First-principles data

Ag$_{3}$ZnIn$_{2}$ (No. 123), using the Mg$_{3}$ZnIn$_{2}$ cell parameters
functional: WC+SOC
DOS near E$_{F}$ (about ±0.2 eV): 0.343 states/eV per atom

Pb$_{2}$GeSe$_{2}$Te (No. 156)
functional: hybrid DFT (HSE06)
theoretical minimum direct energy gap: 0.991 eV

FeBi2 (I4/mcm)
functional: TM
magnetic moment per atom: 0.81 μ_B/atom

LiRuF$_{6}$ (No. 148)
functional: r²SCAN+SOC
largest atomic spin magnetic moment: 2.174 Bohr magnetons
maximum magnitude of the site-projected orbital moment: 0.032 Bohr magnetons

TaW$_{2}$CN$_{2}$ (No. 8)
functional: hybrid DFT (HSE06)
theoretical band gap E$_{g}$: 0.00 eV

2H-SnS2 (P-3m1), at 1.5 GPa
functional: rev-vdW-DF2
remark: without LO-TO splitting
highest-frequency Γ mode without LO–TO splitting: 330 1/cm
experiment: SnS2 (P-3m1) at ambient pressure: highest zone-centre phonon 339 cm⁻¹ (single crystal, room-temperature far-infrared reflectivity)

La$_{4}$Zn$_{4}$Ge$_{2}$InSn (No. 44)
functional: DFT (PBEsol)
crystal density: 6.910 g/cm3
average nearest-neighbor distance: 2.775 angstrom
lattice parameter a: 4.389 angstrom
b-axis lattice constant: 17.15 angstrom
c-axis lattice parameter: 7.638 angstrom
average distance between Sn and its 3 nearest neighbours: 2.552 angstrom

CuInPd (No. 11)
functional: r²SCAN+SOC
V/N: 15.6 Å³ per atom

Ir2PtNi (I-4m2), +0.75% biaxial strain in the (001) plane
functional: PBEsol+DMFT
largest screened d-shell local moment in the paramagnetic phase: 0.220 Bohr magnetons
maximum instantaneous local moment of a d shell: 1.059 Bohr magnetons
QP mass enhancement: 1.298

Y$_{2}$SSe$_{2}$ (No. 71), (100)-plane biaxial strain: +3%, cell clamped out of plane
functional: PET-OMAD-S (machine-learned potential)
strain energy E$_{s}$: 17.88 meV/atom
mean in-plane stress (negative in compression): 3.224 GPa

GaAlB$_{3}$N$_{5}$ (No. 160), ε$_{biax}$ = +1.5% in the (0001) plane
functional: DFT (PBEsol)
strain energy E$_{s}$: 6.609 meV/atom
mean in-plane stress (negative in compression): 8.769 GPa

Cd3MgS3Se (R3m)
functional: DFT (r2SCAN)
crystal density: 4.367 g/cm3
average nearest-neighbor distance: 2.507 angstrom
lattice parameter a: 8.320 angstrom
c-axis lattice parameter: 10.21 angstrom
mean Mg-site bond distance (CN = 4): 2.486 angstrom

MgScSn$_{2}$ (No. 123)
functional: DFT (r2SCAN)
formation energy from the elements: -0.40 eV atom⁻¹

ZrAl3-type Pd$_{3}$In, under uniaxial strain of +2% in the [001] direction, other dimensions fixed
functional: DFT (PBEsol)
remark: without LO-TO splitting
highest-frequency Γ mode without LO–TO splitting: 197 1/cm

Y$_{3}$ZnIn$_{2}$ (No. 123)
functional: hybrid DFT (HSE06)
theoretical band gap E$_{g}$: 0.00 eV

Ca2Sn3O8 (C2/m), +1% uniaxial strain along [010]
functional: optB88-vdW
strain energy E$_{s}$: 0.671 meV/atom
uniaxial normal stress (compression negative): 1.499 GPa